Computed values

Compound; Space group; System; Functional; Remark; Result; experimental value
ScAgPo₂; P-3m1; -; r²SCAN+rVV10; -; volume 28.2 Å³ per atom; -
ordered Sr₁.₅Ca₀.₅NI(3 1 -1) slab; Cm; -; r2SCAN meta-GGA; -; "semilocal electron affinity 1.49 eV; semilocal ionisation energy 3.89 eV"; -
ferroelectric LiNbO₃; R3c; -; r²SCAN, at 300 K with vibrations; -; volume at 300 K with vibrations by r2SCAN 10.76 Å³ per atom; volume 10.62 Å³/atom (293 K, diffraction)
ordered Hg₀.₄Cd₀.₆Se₀.₂S₀.₈; I-4m2; -; HSE06 hybrid DFT; -; "calculated least direct gap 1.04 eV; calculated band gap with spin-orbit coupling 0.98 eV"; -
MgPtAl2; Cmcm; (170) surface; r2SCAN meta-GGA; -; work function 3.78 eV; -
Rh₃Cd₂Sn; Cmmm; -; r2SCAN meta-GGA; -; "density 11.06 g/cm³; energy above competing phases 8 meV/atom; cohesive energy 3.97 eV/atom; states at Fermi level 0.22 per eV per atom"; -
K₂ZnGeH(SH)S₃; P-1; -; r2SCAN meta-GGA; -; bulk modulus 22 GPa; -
Cu₂SiTe₃; Cc; neutral missing copper atom, Cu-rich; r2SCAN meta-GGA; -; formation energy -0.06 eV; -
SiAs4Te8; F-43m; -; r²SCAN+rVV10; -; magnetic moment 0.00 μB per atom; -
FeGa₇Mo₈O₃₂; Fmm2; -; r²SCAN+U; -; "largest atomic moment 3.98 μB; magnetisation 0.00 T; lead of parallel spins over the best other order -21 meV per magnetic atom"; -
YGe₃; Cmcm; -; r2SCAN meta-GGA; -; mean energy of a set of vacancies 1.55 eV; -
MnSn₈Ge₁₅O₄₈; P1; -; r2SCAN meta-GGA; -; "density 4.96 g/cm³; energy above competing phases 99 meV/atom; cohesive energy 4.85 eV/atom"; -
Ba₁₂Sr₄PbTi₁₅O₄₈; R3m; -; r²SCANh; -; calculated band gap 3.64 eV; -
GdWO₄Cl; C2/m; -; r²SCAN+U; -; "shear modulus 20 GPa; Young's modulus 55 GPa"; -
SbTeS₅; P1; -; HSE06 hybrid DFT; -; calculated band gap 1.95 eV; -
C₂H₆O₂Se; C2/c; -; r²SCAN+rVV10; -; volume 9.9 Å³ per atom; volume 10.22 Å³/atom (243 K, diffraction)
LaCuOTe; P4/nmm; -; HSEsol; -; magnetic moment 0.00 μB per atom; -
Ni2SbTe; P-6m2; (10-10) surface; BEEF-vdW, on RPBE's structures; -; adsorption energy of CO by BEEF-vdW -1.07 eV; -
pyrochlore La₂Hf₂O₇; Fd-3m; -; r²SCAN+rVV10; -; formation energy -3.90 eV per atom; -
CsKSnBi; Pbcm; -; r²SCAN+rVV10; -; magnetic moment 0.00 μB per atom; -
BiScSe₃; Pnma; -; r²SCANh; -; calculated band gap 1.85 eV; -
HfTi₂N₂; Immm; -; r2SCAN meta-GGA; -; "density 8.16 g/cm³; energy above competing phases -17 meV/atom; cohesive energy 6.74 eV/atom; states at Fermi level 0.40 per eV per atom"; -
Zr₄NbGa₃; I4/mcm; -; r2SCAN meta-GGA; the magnetic order is undecided; magnetic moment 0.00 μB per atom; -
La₃SbO₇; Cmcm; -; HSE06 hybrid DFT; -; volume 15.0 Å³ per atom; -